DFT results

InBAs2 in P-4m2, No. 115, +4.5% isotropic strain within the (001) plane / LDA (remark: without LO-TO splitting) / highest zone-center phonon 553 cm-1
InP, -2% isotropic strain within the (001) plane / rev-vdW-DF2 (remark: without LO-TO splitting) / highest zone-center phonon 299 cm-1 [measured: unstrained InP (zincblende, F-43m): highest zone-centre phonon = 308.2 cm⁻¹ (4.2 K, quoted from earlier work)]
ZnHgSSe in R3m, No. 160, at p = 2 GPa / GGA-PBE (remark: without LO-TO splitting) / highest zone-center phonon 268 cm-1
YSc2N3 in Immm, No. 71 / MACE-MPA-0 (machine-learned potential) (remark: without LO-TO splitting) / highest zone-center phonon 541 cm-1
SnHfO4 in Cmmm / GGA-PBE (remark: doubtful; without LO-TO splitting) / highest zone-center phonon 741 cm-1
Mg3ZrSn2O9 in P-3m1 / SevenNet-l3i5 (machine-learned potential) (remark: without LO-TO splitting) / highest zone-center phonon 890 cm-1
SiGe in P63/mmc, +2.4% uniaxial strain along [11-20] / PET-OMat-S (machine-learned potential) (remark: without LO-TO splitting) / highest zone-center phonon 458 cm-1 [measured: Si0.5Ge0.5 (diamond-type random alloy, Fd-3m): highest zone-centre phonon = 490 cm⁻¹ (film, 300 K, Raman scattering)]
WGe2 in I4/mmm, at 4.5 GPa / RPBE (remark: without LO-TO splitting) / highest zone-center phonon 269 cm-1
rhombohedral FeBiO3 / GGA-PBEsol (remark: without LO-TO splitting) / highest zone-center phonon 562 cm-1 [measured: highest zone-centre phonon = 598.84 cm⁻¹ (R3c, E mode, highest Raman-active mode)]
NiAs-type SnAu, under +1.5% shear between [0001] and [11-20] / PET-OMat-S (machine-learned potential) (remark: without LO-TO splitting) / highest zone-center phonon 153 cm-1
Zn2CdMgS4 in Amm2, No. 38 / PET-OMat-S (machine-learned potential) (remark: without LO-TO splitting) / highest zone-center phonon 331 cm-1
Hg5ZnP2BiAs in Amm2, No. 38 / PET-MAD-S 1.6 (machine-learned potential) (remark: without LO-TO splitting) / highest zone-center phonon 393 cm-1
ZrAlB4 in Pmmm / PET-MAD-S 1.6 (machine-learned potential) (remark: without LO-TO splitting) / highest zone-center phonon 869 cm-1
Bi2Mg2Ca in P-3m1, No. 164, -3% uniaxial deformation along [11-20] / SevenNet-0 (machine-learned potential) (remark: without LO-TO splitting) / highest zone-center phonon 190 cm-1
Al4P2AsSb in Pmm2, No. 25, +1% uniaxial deformation along [010] / GFN1-xTB (tight binding) (remark: without LO-TO splitting) / highest zone-center phonon 403 cm-1
CSi2N4 in P21/m, No. 11, -1% uniaxial deformation along [010] / GGA-PBEsol (remark: without LO-TO splitting) / highest zone-center phonon 1198 cm-1
1T-TiSe2, -0.8% isotropic strain within the (0001) plane / LDA (remark: without LO-TO splitting) / highest zone-center phonon 312 cm-1
BiSbO4 in Cmmm, No. 65, +1.6% isotropic strain within the (001) plane / GGA-PBEsol (remark: without LO-TO splitting) / highest zone-center phonon 661 cm-1 [measured: unstrained BiSbO4 (C2/c): highest zone-centre phonon = 783 cm⁻¹ (powder, Raman)]
TiNbPbSrO6 in I-4, No. 82 / SevenNet-l3i5 (machine-learned potential) (remark: without LO-TO splitting) / highest zone-center phonon 678 cm-1
TiTaNb2N4 in P4/mmm / PET-OMat-S (machine-learned potential) (remark: without LO-TO splitting) / highest zone-center phonon 620 cm-1
In2FeLa in Cmmm, No. 65 / MACE-MPA-0 (machine-learned potential) (remark: without LO-TO splitting) / highest zone-center phonon 227 cm-1
ZnHgSe2 in R3m, No. 160 / GGA-PBE (remark: without LO-TO splitting) / highest zone-center phonon 207 cm-1
AlRu2Ti in P4/mmm, No. 123 / SevenNet-0 (machine-learned potential) (remark: without LO-TO splitting) / highest zone-center phonon 334 cm-1
Cu3Co in Cmmm, No. 65 / SevenNet-0 (machine-learned potential) (remark: without LO-TO splitting) / highest zone-center phonon 222 cm-1
CdPbSeTe in Pmm2, on the lattice of CdHgSeTe / PET-OMat-S+D3(BJ) (machine-learned potential) (remark: without LO-TO splitting) / highest zone-center phonon 215 cm-1
SnSb in P4/mmm, No. 123, uniaxial [110] strain of +1.5%, laterally clamped / PET-OMAD-S (machine-learned potential) (remark: without LO-TO splitting) / highest zone-center phonon 123 cm-1
CuNaSe in P4/nmm, No. 129, uniaxial [110] strain of +2.4%, laterally clamped / RPBE (remark: without LO-TO splitting) / highest zone-center phonon 177 cm-1
TaHfC2 in P4/mmm, No. 123 / PET-MAD-S 1.6 (machine-learned potential) (remark: without LO-TO splitting) / highest zone-center phonon 609 cm-1
NaPO3 in R3m, No. 160 / rev-vdW-DF2 (remark: without LO-TO splitting) / highest zone-center phonon 1207 cm-1
CdCsF2I in Pmmm, No. 47 / PBE+D3(BJ) (remark: doubtful; without LO-TO splitting) / highest zone-center phonon 335 cm-1
Pt6CoMn in Pmm2, No. 25 / MACE-MPA-0 (machine-learned potential) (remark: without LO-TO splitting) / highest zone-center phonon 188 cm-1
ZrHfPb2O6 in P4/mmm, No. 123, at p = 9 GPa / GGA-PBEsol (remark: without LO-TO splitting) / highest zone-center phonon 828 cm-1